DFT results

Within MACE-MPA-0 (machine-learned potential), LaAu2Zn2 [I4/mmm] (+0.5% uniaxial strain along [001]) is found to have a min. optical phonon freq. at Γ (imag. as negative) of 50.50 cm-1. Ti2CSi [P63/mmc] (+1% biaxial strain in the (0001) plane) was studied in PET-MAD-S 1.6 (machine-learned potential), where its min. optical phonon freq. at Γ (imag. as negative) equals 121.5 cm-1. Sn2CGe [P63mc] (-3.6% biaxial strain in the (10-10) plane) was studied in LDA, where its min. optical phonon freq. at Γ (imag. as negative) equals 34.83 cm-1. MgCdHg2Se4 [I-42m] ([100] axis strained uniaxially by -1.6%) was studied in PBEsol, where its min. optical phonon freq. at Γ (imag. as negative) equals 23.15 cm-1. In4GaP5 [R3m] was studied in PBEsol, where its min. optical phonon freq. at Γ (imag. as negative) equals 39.44 cm-1, its average κ_L at room temperature equals 32.43 W m-1 K-1, its in-plane (⊥ c) lattice thermal conductivity at room temperature equals 34.07 W m-1 K-1 and its average lattice thermal conductivity of the isotopically pure crystal at room temperature equals 32.78 W m-1 K-1. Within PBEsol, MgIn2P2 [P63/mmc] is found to have a min. optical phonon freq. at Γ (imag. as negative) of 34.42 cm-1. Within HSE06, Zr3NiO [Cmcm] is found to have a min. optical phonon freq. at Γ (imag. as negative) of 86.24 cm-1. Ga2AlNP2 [Imm2] was studied in PET-OMAD-S+D3(BJ) (machine-learned potential), where its min. optical phonon freq. at Γ (imag. as negative) equals 91.53 cm-1. Within SevenNet-0 (machine-learned potential), Nb2C [P-3m1] (+2.4% biaxial strain parallel to (10-10), zero out-of-plane strain) is found to have a min. optical phonon freq. at Γ (imag. as negative) of 163.4 cm-1. Within r2SCAN, Ta2W4Mo [R-3m] ([0001] axis strained uniaxially by -0.8%) is found to have a min. optical phonon freq. at Γ (imag. as negative) of 135.8 cm-1. LiSrP [P-6m2] was studied in HSE06, where its min. optical phonon freq. at Γ (imag. as negative) equals 131.1 cm-1. La2PtCu [Amm2] was studied in MACE-MPA-0 (machine-learned potential), where its min. optical phonon freq. at Γ (imag. as negative) equals 63.08 cm-1. Within vdW-DF-cx, LaHfIr2 [P4/mmm] is found to have a min. optical phonon freq. at Γ (imag. as negative) of 75.65 cm-1. When unstrained CuAlO2 (R-3m) is measured, the electronic permittivity is 3.6 (single crystal, along c, refractive index from interference fringes). Within r2SCAN+D4, delafossite CuAlO2 [R-3m] (+1.6% uniaxial strain along [11-20]) is found to have a min. optical phonon freq. at Γ (imag. as negative) of 157.4 cm-1, an ε_∞ (isotropic average) of 5.234 and a zero-frequency electronic refractive index (directional average) of 2.288. Within r2SCAN, TaAlPt3 [Cmcm] (same cell size and shape as TaAlRu3) is found to have a min. optical phonon freq. at Γ (imag. as negative) of 26.59 cm-1. TaV2Mo5 [I4/mmm] (same cell size and shape as TaNb2Mo5) was studied in PET-OMAD-S (machine-learned potential), where its min. optical phonon freq. at Γ (imag. as negative) equals 124.4 cm-1. Cs6OTe2 [P-3m1] was studied in r2SCAN, where its min. optical phonon freq. at Γ (imag. as negative) equals 20.31 cm-1, its ε_∞ (isotropic average) equals 4.029, its zero-frequency electronic refractive index (directional average) equals 2.007 and its n_e − n_o equals 0.005. Within r2SCAN+rVV10, HfWMo2Te8 [C2] is found to have a min. optical phonon freq. at Γ (imag. as negative) of 55.76 cm-1. TiMo3Se2Te6 [P3m1] ([1-100] axis strained uniaxially by +2%) was studied in r2SCAN+rVV10, where its min. optical phonon freq. at Γ (imag. as negative) equals 14.00 cm-1. Li2InCl3 [Immm] was studied in optB86b-vdW, where its min. optical phonon freq. at Γ (imag. as negative) equals 33.55 cm-1. Within PBEsol, ScS2 [C2/m] is found to have a min. optical phonon freq. at Γ (imag. as negative) of 109.5 cm-1, an ε_∞ (isotropic average) of 9.461 and a zero-frequency electronic refractive index (directional average) of 3.076. Within PBEsol, BeZn2Te3 [P3m1] is found to have a min. optical phonon freq. at Γ (imag. as negative) of 39.43 cm-1, an average κ_L at room temperature of 17.64 W m-1 K-1, an in-plane (⊥ c) lattice thermal conductivity at room temperature of 18.50 W m-1 K-1, a κ_L along the c axis at room temperature of 15.93 W m-1 K-1 and an average lattice thermal conductivity of the isotopically pure crystal at room temperature of 18.49 W m-1 K-1. Within r2SCAN, Cs2RbGaF6 [R-3] (remark: doubtful) is found to have a min. optical phonon freq. at Γ (imag. as negative) of 44.53 cm-1, an ε_∞ (isotropic average) of 2.213 and a zero-frequency electronic refractive index (directional average) of 1.488. Zn2PBr [I-42d] (-1.5% uniaxial strain along [001]) was studied in PBEsol, where its min. optical phonon freq. at Γ (imag. as negative) equals 46.34 cm-1, its ε_∞ (isotropic average) equals 6.722, its zero-frequency electronic refractive index (directional average) equals 2.593 and its n_e − n_o equals 0.026.